| Formula | Symmetry | System | Functional | Remark | Result | lab value |
|---|---|---|---|---|---|---|
| Rb2Cu2TiS4 | P4_2/mcm | vanadium at the Ti position, sublattice concentration 1/4 | HSE06 | doubtful | calculated widest DOS gap near the Fermi level E_F 1.810 eV | undoped Rb2Cu2TiS4 (P42/mcm): band gap = 2.19 eV (optical absorption) |
| 4H-Ge | P63/mmc | S substituting for Ge (site 1 of 2), 1 in 32 | HSE06 | doubtful: it includes the strain energy of another functional's geometry | substitutional energy 1.47 eV | - |
| V5Mo7 | C2/m | (100) surface plane, 6.5 Å thick | r²SCAN | - | calculated VBM–CBM gap 0.00 eV | - |
| Pb3CdSn3Te7 | P1 | neutral vacant Te site (site 7 of 7), 28-atom host supercell | PBEsol | - | calculated energy gap between occupied and unoccupied states 0.000 eV | - |
| YCuAl | P31m | - | PBEsol | - | N(E) within ~0.4 eV of E_F 0.588 states/eV per atom | - |
| Cd3SSe2 | P63mc | (10-10) surface, 3.7 Å film | HSE06 | - | average nearest-neighbor distance 2.521 Å; distance between the top and bottom atomic planes of the slab 2.161 Å; min. internuclear distance 2.457 Å | - |
| Ag3Br4Cl | Cm | - | PET-OMat-S (machine-learned potential) | - | polycrystalline shear wave velocity 1.109 km/s; elastic Debye temperature θ_D 118.3 K | - |
| BaPtZn | P-6m2 | (11-20) surface plane, 17.5 Å thick | HSE06 | - | N(E) within ~0.2 eV of E_F 0.309 states/eV per atom | - |
| SrCaAuAl | Amm2 | neutral Ca vacancy, 24-atom cell | r²SCAN | - | average outward displacement of the defect's nearest neighbors 0.154 Å; largest atomic shift in the host crystal 0.342 Å | - |
| NpGe3 | P4/mmm | neutral Np vacancy, 32-atom cell | r²SCAN | - | N(E) within ~0.4 eV of E_F 0.626 states/eV per atom; spin polarization near the Fermi level 4.26 %; total spin moment m_s of the cell 3.043 μB; largest on-site spin moment 3.521 μB | - |
| Zr2TiVN4 | R3m | (11-20) surface plane, 4.6 Å thick | HSE06 | doubtful: it includes the strain energy of another functional's geometry | E_surf 2.62 J/m2 | - |
| V2CuAl | P4/mmm | neutral Al-on-Cu antisite defect, 32-atom host supercell | vdW-DF2 | - | N(E) within ~0.4 eV of E_F 0.793 states/eV per atom | - |
| CrB-type ZrAl | Cmcm | Hf substituting for Zr, 1 in 12 | PET-OMat-S (machine-learned potential) | - | substitutional energy 0.16 eV | - |
| KCrO2 | P6_3/mmc | (11-20) surface plane, 6.1 Å thick | r2SCAN+rVV10 | not the ground state | E_vac − E_CBM 1.06 eV | - |
| Rb2CuAuCl6 | I4/mmm | - | LDA | - | hole effective mass m_h* harmonically averaged over directions 0.463 m_e | - |
| LaYFe2CGe2 | Cm | (010) surface plane, 4.0 Å thick | PBEsol+DMFT | - | largest screened d-shell local moment in the paramagnetic phase 0.515 μB; max. d-shell μ_inst 1.849 μB; quasiparticle mass enhancement factor m*/m_b 1.377 | - |
| Pd3In | Pm-3m | Sb substituting for Pd, 1 in 24 | PBEsol | - | N(E) within ~0.4 eV of E_F 0.478 states/eV per atom | - |
| ordered Hg0.4Mg0.6S0.2Te0.1Se0.7 | Pm | - | MACE-MPA-0 (machine-learned potential) | - | bulk modulus B 42 GPa | - |
| AlVO4 | Cmcm | - | WC | - | hole effective mass m_h* harmonically averaged over directions 1.884 m_e | - |
| Cd6Zn2S2AsSe5 | Pm | near configuration | WC | doubtful: it includes the strain energy of another functional's geometry | defect pairing energy (negative when pairing is favourable) -0.285 eV | - |
| LaNbO4 | P2_1 | neutral vacant La site, 24-atom host supercell | HSE06 | - | calculated widest DOS gap near the Fermi level E_F 2.165 eV; calculated energy gap between occupied and unoccupied states 2.165 eV; total spin moment m_s of the cell 3 μB; largest on-site spin moment 0.792 μB | undoped LaNbO4 (monoclinic fergusonite, C2/c): band gap = 4.35 eV (powder, UV-vis diffuse reflectance) |
| BaSr2Zn | P4/mmm | (110) surface plane, 5.6 Å thick | PBEsol | doubtful | N(E) within ~0.2 eV of E_F 1.222 states/eV per atom | - |
| Ta2WMo8 | C2/m | (001) surface plane, 13.6 Å thick | r2SCAN+SOC | - | E_vac − E_F 3.70 eV | - |
| PdNi | C2/m | (001) surface, 17.3 Å film | WC | - | N(E) within ~0.2 eV of E_F 1.519 states/eV per atom; spin polarization near the Fermi level -79.06 %; largest on-site spin moment 0.840 μB | - |